DFT results

According to HSE06 hybrid DFT, Sr27O26 (space group Fm-3m, #225) has a calculated band gap of 1.13 eV.
According to r2SCAN meta-GGA, Al20Ga6NiNa2O41 (space group Cm, #8) has a calculated band gap of 2.94 eV.
In the lab, In0.5Al0.5P (zincblende random alloy, F-43m) shows a smallest direct gap of 2.6 eV (film, low-temperature optical absorption). According to HSE06 hybrid DFT, ordered In0.5Al0.5P (space group Pna2_1, #33) has a calculated band gap of 2.52 eV.
According to r2SCAN meta-GGA, Nd6GeV5O24 (space group Imm2, #44) (remark: 4f levels left out) has a calculated band gap of 0.00 eV.